Calculated properties

Q: What does PBEsol give for Ni4SiGe3 (Pm, No. 6)?
A: The atomic volume is 12.8 Å^3/atom.

Task: estimate the PET-OMat-S (machine-learned potential) result for Ti3Mo3Si5 (Cm) (at 3 GPa) (remark: doubtful: the cells may differ in a second way, such as a distortion that only some of them made, so their differences needn't come from the stated change).
Answer: atomic volume 15.5 Å^3/atom

Q: What does PET-OMat-S (machine-learned potential) give for TaVN2 (P3m1, No. 156) (under uniaxial strain of -1% in the [0001] direction)?
A: The atomic volume is 11.5 Å^3/atom.

Q: What does PBE give for β-tin Ge (I4_1/amd, No. 141)?
A: The atomic volume is 19.3 Å^3/atom.
In the lab, Ge (Fd-3m) shows a volume of 22.63 Å³/atom (298 K, diffraction).

Task: estimate the CHGNet 0.3.0 (machine-learned potential) result for Sr3ZrSn2O9 (P4/mmm, No. 123).
Answer: atomic volume 14.2 Å^3/atom

Task: estimate the revPBE+D3(BJ) result for Ca4NSbBr2 (I-4m2, No. 119) (at a pressure of 3 GPa).
Answer: atomic volume 24.2 Å^3/atom

Task: estimate the r2SCAN result for W2CGe (P6_3/mmc, No. 194).
Answer: atomic volume 13.4 Å^3/atom

Task: estimate the SevenNet-l3i5 (machine-learned potential) result for PtPbSi (F-43m, No. 216).
Answer: atomic volume 21.9 Å^3/atom

Task: estimate the PBE result for MoCo3GeSi3 (R3) (at 4 GPa).
Answer: atomic volume 12.2 Å^3/atom

Task: estimate the PBE result for Na2SnTeO6 (R-3, No. 148).
Answer: atomic volume 12.0 Å^3/atom
In the lab, Na2SnTeO6 (P21/c) shows a volume of 11.35 Å³/atom (diffraction).

Q: What does PBE+D3(BJ) give for AuCuBr2 (P-4m2, No. 115)?
A: The atomic volume is 23.1 Å^3/atom.

Q: What does GFN1-xTB (tight binding) give for SiGe (P-3m1) (+2.4% biaxial strain in the (11-20) plane)?
A: The atomic volume is 23.8 Å^3/atom.

Q: What does LDA give for In4Te2SeS (Pm, No. 6)?
A: The atomic volume is 30.5 Å^3/atom.

Task: estimate the PBEsol result for C54 TiGe2 (Fddd, No. 70).
Answer: atomic volume 15.5 Å^3/atom
In experiments on TiGe2 (Fddd), the volume is 15.97 Å³/atom (diffraction).

Task: estimate the LDA result for HfRhGe (P-62m, No. 189).
Answer: atomic volume 15.8 Å^3/atom

Task: estimate the SevenNet-l3i5 (machine-learned potential) result for BaSrNb2O6 (P4/mmm, No. 123) (biaxial ε∥ = +1%, (100) plane).
Answer: atomic volume 14.2 Å^3/atom

Q: What does rVV10 give for AlGa (P4/mmm, No. 123) (at a pressure of 4 GPa)?
A: The atomic volume is 16.7 Å^3/atom.

Q: What does CHGNet 0.3.0 (machine-learned potential) give for Pb2WReO6 (Fm-3m, No. 225)?
A: The atomic volume is 13.7 Å^3/atom.

Task: estimate the PBEsol result for MgCo6Si4Ge2 (P3m1, No. 156) (biaxial ε∥ = -2%, (0001) plane).
Answer: atomic volume 11.6 Å^3/atom

Task: estimate the LDA result for ZrCl3 (P6_3/mcm, No. 193).
Answer: atomic volume 23.7 Å^3/atom
In the lab, ZrCl3 (C2/m) shows a volume of 40.84 Å³/atom (diffraction).

Q: What does PET-OMAD-S (machine-learned potential) give for Hf2TiMoN4 (R3m, No. 160) (biaxial ε∥ = +0.75%, (11-20) plane)?
A: The atomic volume is 10.6 Å^3/atom.

Q: What does SevenNet-l3i5 (machine-learned potential) give for hcp Li (biaxial ε∥ = +3.6%, (11-20) plane)?
A: The atomic volume is 20.8 Å^3/atom.
In experiments on unstrained Li (P63/mmc), the volume is 21.34 Å³/atom (78 K, diffraction).

Q: What does PBE give for TaMo (Cmmm, No. 65) (biaxial ε∥ = +0.8%, (001) plane)?
A: The atomic volume is 17.0 Å^3/atom.

Q: What does PBE give for ReNi2Zn (Pmmm)?
A: The atomic volume is 12.6 Å^3/atom.

Q: What does rigid-ion Morse (force field) give for TiSi2GeO8 (P-1, No. 2)?
A: The atomic volume is 9.1 Å^3/atom.

Q: What does PBEsol give for LaScAl2O6 (Imm2, No. 44) (biaxial ε∥ = +1.5%, (010) plane)?
A: The atomic volume is 10.4 Å^3/atom.

Q: What does PBEsol+D3 give for Zn2SeTe (P3m1, No. 156) (biaxial ε∥ = +1%, (0001) plane)?
A: The atomic volume is 25.6 Å^3/atom.

Q: What does PET-OMat-S (machine-learned potential) give for Mg5Al3 (C2)?
A: The atomic volume is 20.3 Å^3/atom.

Q: What does PBEsol give for zeta-Nb2O5?
A: The atomic volume is 12.0 Å^3/atom.
Measurements on it find a volume of 11.91 Å³/atom (diffraction).

Q: What does PBEsol give for Sn3N4 (P31c)?
A: The atomic volume is 16.9 Å^3/atom.

Task: estimate the SevenNet-l3i5 (machine-learned potential) result for CsCl (F-43m).
Answer: atomic volume 63.4 Å^3/atom
As measured, CsCl (Pm-3m) has a volume of 35.04 Å³/atom (diffraction).

Task: estimate the MACE-MPA-0 (machine-learned potential) result for Eu3CdO4 (Pm-3m, No. 221).
Answer: atomic volume 15.8 Å^3/atom